First-principles data

When Au2PdInSn4 (P2/m) (+0.75% biaxial strain in the (001) plane) is calculated with r²SCAN, the volume per atom is 24 A^3/atom.

We ran PBE+D3(BJ) on AlB5N4P2 (Cm, monoclinic) and found that its volume per atom is 12 A^3/atom.

When Se (P3121) is calculated with PBE+D3, the volume per atom is 26 A^3/atom. Experimentally, it has a volume of 26.10 Å³/atom (diffraction).

We ran LDA on SbVC2 (R3m, rhombohedral) and found that its volume per atom is 16 A^3/atom.

We ran PBE on HgZnSeTe (R3m, rhombohedral) and found that its volume per atom is 30 A^3/atom.

We ran PBEsol on CoFe3 (P4/mmm, tetragonal) and found that its volume per atom is 11 A^3/atom.

When In3GaN3As (Pm, monoclinic) (under uniaxial strain of -1.2% in the [100] direction) is calculated with LDA, the volume per atom is 17 A^3/atom.

We ran PBE on La2NiSnO6 (P21/c, monoclinic) (+0.5% equibiaxial strain in (001)) and found that its volume per atom is 13 A^3/atom.

When Ru2IrNiSi8 (R3m) (at 10 GPa) is calculated with PET-OMAD-S (machine-learned potential), the volume per atom is 14 A^3/atom.

We ran PBE on Si9C (Cm) and found that its volume per atom is 18 A^3/atom.

We ran rev-vdW-DF2 on ordered InSe0.5S0.5 (P-6m2, hexagonal) (-2% equibiaxial strain in (0001)) and found that its volume per atom is 28 A^3/atom.

When PbZnS2 (P3m1, trigonal) is calculated with optB86b-vdW, the volume per atom is 26 A^3/atom.

We ran PBEsol on Al6S7 (P21/m, monoclinic) (6 GPa) and found that its volume per atom is 16 A^3/atom.

When Sc6InN7 (R-3m, rhombohedral) (-3% equibiaxial strain in (0001)) is calculated with PBEsol, the volume per atom is 11 A^3/atom.

We ran PBE on Ga4PN3 (P-43m, cubic) and found that its volume per atom is 14 A^3/atom.

We ran LDA on Ga2BiBr (P-6m2) and found that its volume per atom is 29 A^3/atom.

We ran GFN1-xTB (tight binding) on TaW3S4Se4 (P3m1) and found that its volume per atom is 18 A^3/atom.

When CdHgZn3S5 (R3m, rhombohedral) (-1.6% equibiaxial strain in (0001)) is calculated with PET-OMat-S (machine-learned potential), the volume per atom is 22 A^3/atom.

We ran PBE on NbBGe2 (R3m, rhombohedral) and found that its volume per atom is 16 A^3/atom.

We ran r²SCAN on Sc2In2AlN5 (C2/m) and found that its volume per atom is 11 A^3/atom.

We ran PBE on Hf5NbN6 (P-3m1, trigonal) (+0.5% equibiaxial strain in (0001)) and found that its volume per atom is 12 A^3/atom.

When TaNb2P3 (Fdd2, orthorhombic) (-0.75% equibiaxial strain in (001)) is calculated with PBEsol, the volume per atom is 15 A^3/atom.

We ran r²SCAN on ZrC (P63mc, hexagonal) and found that its volume per atom is 15 A^3/atom. When ZrC (Fm-3m) is measured, the volume is 12.98 Å³/atom (298 K, diffraction).

When ordered Ge0.375Si0.625 (Cmm2, orthorhombic) (under uniaxial strain of +1.6% in the [010] direction) is calculated with r²SCAN, the volume per atom is 21 A^3/atom.

When Cd2AsF (R-3m, rhombohedral) (10 GPa) is calculated with PET-OMat-S (machine-learned potential), the volume per atom is 16 A^3/atom.

When ε-InSe (P-6m2, hexagonal) is calculated with PET-MAD-S 1.6+D3(BJ) (machine-learned potential), the volume per atom is 29 A^3/atom.

When Zn5S3Se2 (Cm) is calculated with PET-MAD-S 1.6 (machine-learned potential), the volume per atom is 21 A^3/atom.

When LiCo3O4 (Cmmm, orthorhombic) (20 GPa) is calculated with PBE, the volume per atom is 8 A^3/atom.

When ordered Ge1.5Si1.5N4 (P-6, hexagonal) is calculated with PET-OMat-S+D3(BJ) (machine-learned potential), the volume per atom is 11 A^3/atom.

When SrCd3O4 (R-3m, rhombohedral) is calculated with PBEsol, the volume per atom is 14 A^3/atom.

We ran PBE+D3(BJ) on ordered Al2Se1.5Te1.5 (P2/m, monoclinic) (+0.75% equibiaxial strain in (001)) and found that its volume per atom is 24 A^3/atom.

When TiPtSi (Pnma, orthorhombic) is calculated with PET-OMAD-S (machine-learned potential), the volume per atom is 15 A^3/atom.